Computed values

crystal, space group, system, theory, remark, highest zone-center phonon frequency [cm-1], experiment
tetragonal Ca₃In₂O₆, I4/mmm, -, DFT-PBEsol, without LO-TO splitting, 679, -
cubic CuNb₃, Pm3̄n, -, PET-OMat-S (machine-learned potential), without LO-TO splitting, 269, -
monoclinic Br₈C₁₀N₂, P2₁/c, -, rVV10, without LO-TO splitting, 2078, -
trigonal ordered Al₄.₅In₁.₅N, P3̄m1, -, PET-MAD-S 1.6 (machine-learned potential), without LO-TO splitting, 785, -
monoclinic C₆H₅N₃OS, P2₁, pressurized to 2 GPa, PET-MAD-S 1.6+D3(BJ) (machine-learned potential), without LO-TO splitting, 3205, -
cubic Bi₂C₄O₁₆Rb₆S, Fd3̄, -, MACE-MPA-0 (machine-learned potential), without LO-TO splitting, 1261, -
tetragonal ordered Mg₀.₂₅Cd₀.₂₅Zn₀.₅O, I4̄2m, -, MACE-MPA-0 (machine-learned potential), without LO-TO splitting, 499, -
monoclinic Co₂Pd₃Pt₄, C2/m, -, EAM (force field), without LO-TO splitting, 228, -
In5BSb6, C222, -, PET-MAD-S 1.6 (machine-learned potential), without LO-TO splitting, 460, -
tetragonal C₂WZr₂, P4/mbm, -, PET-MAD-S 1.6 (machine-learned potential), without LO-TO splitting, 558, -
trigonal Co₉FePt₂, P3m1, -, PET-OMat-S (machine-learned potential), without LO-TO splitting, 279, -
monoclinic Al₂GaIn₃N₅P, Cm, -, PET-MAD-S 1.6 (machine-learned potential), without LO-TO splitting, 677, -
tetragonal carbon dioxide, P4₂/mnm, pressurized to 1 GPa, DFT (LDA), without LO-TO splitting, 2386, "CO2 (alpha-CO2 (cubic), Pa-3): highest zone-centre phonon 2344 cm⁻¹ (film, 65 K, infrared transmission spectroscopy)"
Sc5Ru4In, P4/mmm, -, PET-OMat-S (machine-learned potential), without LO-TO splitting, 291, -
tetragonal GaMgNi₆, P4/mmm, -, hybrid DFT (HSE06), without LO-TO splitting, 337, -
monoclinic C₂₈F₁₄O₆, P2₁/c, -, rVV10, without LO-TO splitting, 1749, -
cubic Hf₃Pt, Pm3̄n, -, MACE-MPA-0 (machine-learned potential), without LO-TO splitting, 134, -
tetragonal AuCl₄Ga, I4̄, -, WC, without LO-TO splitting, 356, -
orthorhombic AgCoCuNi, Pmm2, -, DFT-PBEsol, without LO-TO splitting, 269, -